[rigid-ion Morse (force field)] Ti2CaBaO6 (Imm2, No. 44) (remark: doubtful): lowest zone-center optical phonon frequency (negative if imaginary) = 45.21 cm⁻¹
[LDA] TiTaSi2 (Pmm2): lowest zone-center optical phonon frequency (negative if imaginary) = 112.6 cm⁻¹
[r2SCAN] Ir5Ce (P6/mmm, No. 191), P = 10 GPa: cell volume per atom = 16.7 Å3/atom [lab value: Ir5Ce (P6/mmm) at ambient pressure: volume = 17.43 Å³/atom (diffraction)]
[vdW-DF] Zr2SrBaO6 (Fm-3m, No. 225), P = 4 GPa: electron effective mass m* = 0.49 m0
[LDA] TiN (P6_3/mmc, No. 194), lattice parameters set to ZrN values (remark: doubtful): mean magnitude of the group velocity on the Fermi surface = 2.923 10⁵ m/s
[PBE] cubic perovskite TiPbO3, P = 3 GPa: length of lattice vector a = 3.947 angstrom, calculated density = 8.187 g/cc, average distance from each atom to its closest neighbor = 2.137 angstrom, shortest Ti–neighbor distance in the first coordination shell = 1.973 angstrom, distance from Ti to its farthest first-shell neighbor = 1.973 angstrom, volume change = -1.666 % [lab value: TiPbO3 (P4mm) at ambient pressure: density = 7.9 g/cm³ (single crystal); TiPbO3 (cubic perovskite, Pm-3m) at ambient pressure: a = 3.96 Å]
[LAK] Ta2Cr3NbC6 (Pmmm): total magnetic moment per atom = 0.62 μB/atom
[PET-MAD-S 1.6+D3(BJ) (machine-learned potential)] Hf3Si3N8 (P-6): lowest zone-center optical phonon frequency (negative if imaginary) = -176.0 cm⁻¹